Mo3ReS8 (space group Pmm2, no. 25), -0.8% biaxial strain in the (010) plane by rev-vdW-DF2 → volume per atom 17.5 Å³ per atom
Sc4HfZrO10 (space group Amm2, no. 38), -1.5% biaxial strain in the (001) plane by DFT (PBEsol) → volume per atom 13.1 Å³ per atom
CuHg3 (space group Pm-3m, no. 221) by LAK → volume per atom 26.0 Å³ per atom
PbSi4C3Ge2 (space group R3m, no. 160) by rev-vdW-DF2 → volume per atom 15.3 Å³ per atom
ordered GaP0.2As0.8 (space group R3m, no. 160), +0.5% biaxial strain in the (0001) plane by GFN1-xTB (tight binding) → volume per atom 23.9 Å³ per atom
Mn3Co3S8 (space group R-3m), +1.2% biaxial strain in the (0001) plane by MACE-MPA-0 (machine-learned potential) → volume per atom 15.6 Å³ per atom
Pb2SbCl (space group P4/mmm) by PET-MAD-S 1.6 (machine-learned potential) → volume per atom 31.8 Å³ per atom
TiPt4Al (space group F-43m, no. 216) by EAM (force field) → volume per atom 16.3 Å³ per atom
spinel cobalt(II) orthosilicate by rigid-ion Morse (force field) → volume per atom 9.7 Å³ per atom; vs observed: Co2SiO4 (Pnma): volume 10.51 Å³/atom (55 K, diffraction)
benitoite-type BaTiSi3O9, +1% biaxial strain in the (10-10) plane by rigid-ion Morse (force field) → volume per atom 14.0 Å³ per atom; vs observed: unstrained BaTiSi3O9 (P-6c2): volume 13.31 Å³/atom (diffraction)
graphite (carbon) (space group P63/mmc, no. 194), -0.5% biaxial strain in the (0001) plane by r2SCAN+rVV10 → volume per atom 8.6 Å³ per atom; vs observed: unstrained C (P63/mmc): volume 8.82 Å³/atom (diffraction)
BaSr2Hf3O9 (space group P-3m1, no. 164) by DFT (PBEsol) → volume per atom 14.1 Å³ per atom
SrCaZr2O6 (space group P4/mmm, no. 123) by rigid-ion Morse (force field) → volume per atom 14.2 Å³ per atom
ordered SnS1.5Se0.5 (space group P3m1, no. 156), at 4 GPa by PBE+D3(BJ) → volume per atom 21.2 Å³ per atom
WVS2Te2 (space group P-6m2, no. 187) by PBE+D3(BJ) → volume per atom 20.1 Å³ per atom
delta-WN (space group P-6m2), +1.2% biaxial strain in the (0001) plane by DFT (PBE) → volume per atom 10.5 Å³ per atom; vs observed: unstrained WN (P-6m2): volume 10.23 Å³/atom (diffraction)